{"compound": "MnPd2Pb", "space_group": "Fm-3m", "method": "GGA-PBEsol", "net magnetic moment μ [μB per atom]": 1.0}
{"compound": "HfFeS2", "space_group": "P-31m", "method": "GGA-PBEsol", "remark": "not the ground state", "net magnetic moment μ [μB per atom]": 0.6}
{"compound": "AgNi2AlO4", "space_group": "I-42m", "system": "+2.4% biaxial strain in the (110) plane, other dimensions held", "method": "r2SCAN+rVV10", "net magnetic moment μ [μB per atom]": 0.5}
{"compound": "CaMnCr4Se8", "space_group": "F-43m", "method": "r2SCAN+rVV10", "net magnetic moment μ [μB per atom]": 1.2}
{"compound": "Mn2AlSi2", "space_group": "P-3m1", "method": "GGA-PBEsol", "remark": "not the ground state", "net magnetic moment μ [μB per atom]": 0.7}
{"compound": "FrMnCl3", "space_group": "P63/mmc", "method": "HSE", "remark": "not the ground state", "net magnetic moment μ [μB per atom]": 1.0}
{"compound": "YMnSi", "space_group": "P4/nmm", "method": "GGA-PBEsol", "net magnetic moment μ [μB per atom]": 0.6}
{"compound": "Na2VI3F", "space_group": "Immm", "method": "HSEsol", "net magnetic moment μ [μB per atom]": 0.4}
{"compound": "ordered Mn2FeGe0.5Si0.5", "space_group": "P-4m2", "system": "at 4 GPa", "method": "r²SCAN", "remark": "doubtful", "net magnetic moment μ [μB per atom]": 0.5}
{"compound": "infinite-layer LaNiO2", "system": "-2.4% biaxial strain in the (001) plane", "method": "r²SCAN", "net magnetic moment μ [μB per atom]": 0.2}
{"compound": "AgCoP", "space_group": "P4/nmm", "method": "SOGGA", "net magnetic moment μ [μB per atom]": 0.1}
{"compound": "Na2MnSnSTe3", "space_group": "Cm", "method": "HSE", "net magnetic moment μ [μB per atom]": 0.6}
{"compound": "Ni2AuSi", "space_group": "P4/mmm", "system": "on the lattice of Ni2AuGa", "method": "SCAN", "remark": "doubtful", "net magnetic moment μ [μB per atom]": 0.0}
{"compound": "ZnMn3Te4", "space_group": "R3m", "method": "HSE", "remark": "not the ground state", "net magnetic moment μ [μB per atom]": 1.9}
{"compound": "LaCoNiP2", "space_group": "I-4m2", "system": "+1% biaxial strain in the (001) plane", "method": "LDA", "net magnetic moment μ [μB per atom]": 0.1}
{"compound": "VRuNiAu", "space_group": "Pmmm", "system": "on the lattice of VRuPtAu", "method": "WC", "remark": "doubtful", "net magnetic moment μ [μB per atom]": 0.1}
{"compound": "cubic Laves phase NdIr2", "method": "rMS-RPBEl", "net magnetic moment μ [μB per atom]": 1.0, "experiment": "saturation moment per atom = 0.49 μB (cubic Laves)"}
{"compound": "Ni3Pd", "space_group": "Fmmm", "method": "optPBE-vdW", "net magnetic moment μ [μB per atom]": 0.6, "experiment": "Ni0.75Pd0.25 (alloy, Fm-3m): saturation moment per atom = 0.59 μB"}
{"compound": "Ca4Pt2FeNiN2", "space_group": "I4/mmm", "method": "r2SCAN+rVV10", "net magnetic moment μ [μB per atom]": 0.2}
{"compound": "Sc2TiGaO", "space_group": "P4/mmm", "method": "GGA-PBEsol", "net magnetic moment μ [μB per atom]": 0.0}
{"compound": "TiO3", "space_group": "R-3c", "system": "on the lattice of IrO3", "method": "GGA-PBEsol", "net magnetic moment μ [μB per atom]": 0.5}
{"compound": "Y2TiIn2", "space_group": "Immm", "method": "PBEsol+SOC", "remark": "doubtful: a missing or small moment may come from starting with too little spin, or none", "net magnetic moment μ [μB per atom]": 0.0}
{"compound": "V2Mn3Al", "space_group": "Cmmm", "method": "r²SCAN", "remark": "doubtful", "net magnetic moment μ [μB per atom]": 0.7}
{"compound": "chromium monogermanide (CrGe)", "space_group": "P213", "system": "+1.5% biaxial strain in the (001) plane, other dimensions held", "method": "rev-vdW-DF2", "net magnetic moment μ [μB per atom]": 0.5}